Benchmark for C10H10Br2Cl4N2O2U (C2/m)

Volume
- measured: 15.11 Å³/atom (293 K, diffraction)
- calculated, r2SCAN+rVV10: 14.46 Å³/atom